IrSc6Sb2 (space group P-62m) | DFT (PBEsol) | bulk modulus B_0 85 GPa
MoAl, (100) film, about 8 Å thick, with Ti for the outermost Al | DFT (r2SCAN) | E_vac − E_F 4.0 eV
Sb4Te3 (space group R-3m), bismuth incorporated on the antimony sublattice (6-fold site), 1 out of 28 | DFT (PBEsol) | calculated energy gap between occupied and unoccupied states 0.060 eV
Ag3Cu2Al (space group P3m1), neutral Cu vacancy (site 1 of 2), 24-atom cell, from the pure elements | PET-OMat-S (machine-learned potential) | ΔE_f 0.8 eV
Pt2YCa (1 1 0) surface (space group P4/mmm), 9.8 Å thick film | DFT (PBEsol) | DOS within ~0.2 eV of E_F 0.502 states/eV per atom
ZrHf3C2N2 (space group C2/m), neutral vacant hafnium site (next to 2 C and 4 N), 32-atom supercell, elemental reference states | hybrid DFT (HSE06) (remark: doubtful: it includes the strain energy of another functional's geometry) | ΔE_f 4.6 eV
Mg2RaS3 (0 1 0) surface (space group Immm), 7.8 Å thick film | HISS | E_vac − E_CBM 2.2 eV
Co (space group Fm-3m) | OFR2 | DOS within ~0.4 eV of E_F 1.019 states/eV per atom | spin polarization around the Fermi energy -71.55 % | largest atomic spin magnetic moment 1.665 μ_B; vs expt.: Co (cubic close-packed (fcc), nanocrystalline, Fm-3m): ordered moment 1.8 μB (film, 21.6 nm, for Co, 300 K, SQUID magnetometry)